Simulation summary

Crystal; Space group; Case; Method; Remark; Theoretical minimum direct energy gap [eV]; experimental value
(1 0 0)-oriented tetragonal NaZnP surface; P4/nmm, tetragonal; film thickness 6.0 Å; HSEsol; -; 1.102; -
(0001)-oriented rhombohedral In2O3 surface; -; film thickness 9.8 Å; HSE06@PBE; -; 2.798; bulk In2O3 (Ia-3): optical gap = 3.7 eV (roughly, the onset of strong absorption, above a weak onset, at an unstated temperature)
ZrO2; -; (010)-oriented film, roughly 8 Å in thickness, outermost Zr sites occupied by Sn; DFT-LDA; -; 1.626; -
InGaTe5; I-4; (100) surface, 7.9 Å film; DFT-LDA; -; 1.133; -
(0 0 1)-oriented monoclinic AlTaO4 surface; C2/m, monoclinic; film thickness 6.2 Å; DFT (PBE); -; 4.426; -
HfTiSi4; F222; (110) surface, 6.3 Å film; DFT (PBEsol); doubtful: the gap is so narrow that the bands may be crossed or inverted; 0.070; -
tetragonal SnF2; P41212, tetragonal; -; HSE03; -; 4.704; -
trigonal Ga2InN3; P-3m1, trigonal; -; DFT-LDA; -; 1.064; -
(0 1 0)-oriented monoclinic Sb2STe2 surface; C2/m, monoclinic; film thickness 6.2 Å; revPBE+D3(BJ); -; 0.265; -
(1 0 0)-oriented α-cristobalite SiO2 surface; P41212, tetragonal; film thickness 10.1 Å; HSE06 hybrid DFT; -; 4.223; bulk SiO2 (P42/mnm): optical gap = 8.75 eV (single crystal, 290 K, optical absorption threshold)
CdZnTe2; R3m; (11-20) surface, 6.8 Å film; PBE+D3(BJ); -; 1.765; -
trigonal Al2GaP2As; P3m1, trigonal; -; optB88-vdW; -; 1.580; -
Ag2S; Cmcm; (100) surface, 4.7 Å film; DFT (PBEsol); -; 2.146; bulk Ag2S (P21/c): band gap = 1.0 eV (diffuse reflectance spectroscopy)
(11-20)-oriented rhombohedral Cd5STe4 surface; R3m, rhombohedral; film thickness 6.7 Å; DFT (PBE); -; 1.675; -
(0 0 1)-oriented tetragonal gamma-LiAlO2 surface; -; film thickness 7.9 Å; DFT (PBE); -; 3.767; -
(0 1 0)-oriented monoclinic Ga2S3 surface; -; film thickness 13.1 Å; HSE06@PBE; -; 2.730; bulk Ga2S3 (Cc): band gap = 2.8 eV